First-principles data

In experiments on CrF2 (P21/c), the volume is 12.96 Å³/atom (diffraction). When CrF₂ [P2₁/c] is calculated with PBE0, the mean atomic volume is 13.3 Å³ per atom.
Experiment gives EuF2 (Fm-3m) a zone-centre LO phonon of 347 cm⁻¹ (fluorite, 298 K). When fluorite EuF₂ is calculated with r2SCAN+rVV10 (remark: the same as its TO mode, since it is a metal in this method), the longitudinal-optical (LO) phonon frequency at the Brillouin zone center is 195 1/cm.
Experiment gives RuAs2 (Pnnm) an optical gap of 0.8 eV (powder, 295 K, approximate, diffuse reflectance). We ran vdW-DF3-opt2 on marcasite-type RuAs2 [Pnnm] and found that its calculated band-gap energy is 0.44 eV.
Experiment gives InBiBa2Se5 (Cmc21) an optical gap of 1.4 eV (powder, 298 K, diffuse reflectance). When InBiBa₂Se₅ [Cmc2₁] is calculated with rev-vdW-DF2, the calculated band-gap energy is 0.96 eV.
Experimentally, NbNaO3 (Pbcm) has a volume of 11.88 Å³/atom (diffraction). When antiferroelectric orthorhombic NbNaO₃ [Pbcm] is calculated with r2SCAN+D4, the mean atomic volume is 11.8 Å³ per atom.
Experimentally, Ge (Fd-3m) has a zone-centre LO phonon of 37 meV (p-type). When Ge is calculated with DFT-HSE06, the top Γ-point phonon frequency ν_max with the long-range dipole-dipole (LO-TO) correction is 303 1/cm.
We ran DFT-r2SCAN on MnBi₂Te₄ [R-3m] (remark: without LO-TO splitting) and found that its maximum zone-center phonon frequency (no LO-TO splitting) is 155 1/cm.
In the lab, ZnHoCsTe3 (Cmcm) shows a = 4.376, b = 16.721, c = 11.582 Å (153 K, diffraction, on the paper's own axes). We ran vdW-DF-cx on ZnHoCsTe₃ [Cmcm] and found that its cell length a is 4.336 Å, its b lattice parameter is 16.694 Å and its lattice parameter c is 11.495 Å.
Experimentally, InTlTe2 (I4/mcm) has a = 8.48, c = 7.189 Å (tetragonal TlSe-type (B37), powder, X-ray diffraction). When tetragonal InTlTe₂ [I4/mcm] is calculated with DFT-r2SCAN, the cell length a is 8.659 Å and the lattice parameter c is 7.277 Å.
We ran BLYP on mcconnellite (CrCuO₂) and found that its top Γ-point phonon frequency ν_max with the long-range dipole-dipole (LO-TO) correction is 674 1/cm.
When HoB2 (P6/mmm) is measured, the volume is 11.85 Å³/atom (diffraction). When HoB2 [P6/mmm] is calculated with r2SCAN+D4, the mean atomic volume is 11.8 Å³ per atom.
We ran HSE06+D3 on rutile MnF₂ (remark: D3 may have made this false; in its own antiferromagnetic order) and found that its magnetic moment is 0.00 μB/atom.
Experiment gives CeRh3 (Pm-3m) a volume of 16.28 Å³/atom (diffraction). When CeRh3 [Pm-3m] is calculated with r2SCAN+rVV10, the mean atomic volume is 16.2 Å³ per atom.
We ran MS2 on rock-salt BaSe and found that its C33 is 89.0 GPa, its C44 is 16.3 GPa and its C66 is 16.3 GPa.
When BiTeI (P-3m1) is measured, the band gap is 0.38 eV. When BiTeI [P3m1] is calculated with vdW-DF2, the calculated direct gap Eg^dir is 1.08 eV.
We ran r2SCAN+rVV10 on FeTe₂O₅Br [P2₁/c] and found that its cohesion energy is 4.04 eV/atom.
As measured, Cu2CeSi2 (I4/mmm) has an ordered moment of 0.1 μB (for Ce, spin-density wave, stoichiometric, approximate, neutron scattering). We ran optB86b-vdW on Cu₂CeSi₂ [I4/mmm] and found that its spin magnetic moment μS on the cerium atom is 0.45 μB.
When hedenbergite (FeCaSi₂O₆) is calculated with DFT-PBE (remark: in its own antiferromagnetic order), the magnetic moment is 0.00 μB/atom.
When TiFe2O4 (Fd-3m) is measured, the volume is 11.14 Å³/atom (diffraction). When TiFe₂O₄ [Imma] is calculated with vdW-DF2, the mean atomic volume is 11.5 Å³ per atom.
We ran revTPSS on KSi2P3 [C2/c] and found that its cell length a is 10.156 Å, its b lattice parameter is 10.154 Å, its lattice parameter c is 21.220 Å and its beta is 96.87 °.
When AuCsBr3 (I4/mmm) is measured, the band gap is 1.6 eV (optical measurement). We ran DFT-PBEsol on mixed-valence perovskite AuCsBr₃ and found that its calculated direct gap Eg^dir is 0.40 eV.
We ran r2SCAN+D4 on Au₂V [Cmcm] (remark: in its own antiferromagnetic order) and found that its magnetic moment is 0.00 μB/atom.
Experiment gives CuBr (F-43m) a C11 of 43.5 GPa and a C12 of 34.9 GPa. When gamma-CuBr [F-43m] is calculated with revTPSS, the rigidity modulus μ of the isotropic aggregate is 9.71 GPa, the polycrystalline elastic modulus E is 27.3 GPa, the aggregate Poisson's ratio is 0.405, the C11 is 54.9 GPa, the C12 is 44.3 GPa and the C13 is 44.3 GPa.
Experiment gives Co2Zr (Fd-3m) a = 6.935 Å (MgCu2 type). We ran revTPSS on C15 Co₂Zr and found that its cell length a is 6.810 Å.